{"compound": "rhombohedral Sc2PbHfO6", "space_group": "R3", "system": "neutral antisite Hf on the Pb sublattice, 40 atoms per supercell, pure elements as reference", "method": "PBEsol", "ΔE_f [eV]": -1.37}
{"compound": "monoclinic CsAu2F7", "space_group": "C2/c", "system": "(001) surface, 12.6 Å thick film", "method": "HSE06", "IP [eV]": 9.23}
{"compound": "tetragonal Sr4Mg3Al", "space_group": "P4/mmm", "method": "HSEsol", "DOS near E_F (about ±0.4 eV) [states/eV per atom]": 0.654}
{"compound": "SiO2", "space_group": "P212121", "lab value": "a = 7.09, b = 7.22, c = 7.3 Å (diffraction, on the paper's own axes)", "method": "r²SCAN", "unit-cell parameter a [Å]": 6.926, "b lattice parameter [Å]": 7.049, "unit cell dimension c [Å]": 7.049}
{"compound": "cubic thallium hexafluorogermanate", "space_group": "Fm-3m", "system": "O replacing F, 1 out of 24", "method": "r²SCAN", "mean separation between the doped site and its nearest neighbour (NN) [Å]": 1.835, "volumetric strain based on volume per atom [%]": -2.405}
{"compound": "CoCrP2", "space_group": "P21/m", "system": "Fe substituting for Co, 25% Fe", "method": "r²SCAN", "unit-cell parameter a [Å]": 5.169, "b lattice parameter [Å]": 3.101, "unit cell dimension c [Å]": 5.795, "mean dopant-site bond length (CN = 6) [Å]": 2.286, "volumetric strain based on volume per atom [%]": -0.151}
{"compound": "tetragonal Cd2GeSe4", "space_group": "I-4", "system": "S replacing Se, 1 out of 20", "method": "HSE06", "unit-cell parameter a [Å]": 5.741, "unit cell dimension c [Å]": 11.58, "mean dopant-site bond length (CN = 3) [Å]": 2.464, "volumetric strain based on volume per atom [%]": -0.561}
{"compound": "orthorhombic Ca4CoNi3O4", "space_group": "Fmmm", "method": "PBEsol", "ρ [g/cc]": 4.511, "average nearest-neighbour interatomic distance [Å]": 1.996, "unit-cell parameter a [Å]": 7.083, "b lattice parameter [Å]": 7.221, "unit cell dimension c [Å]": 13.22, "average distance between Ni and its 2 nearest neighbours [Å]": 1.795}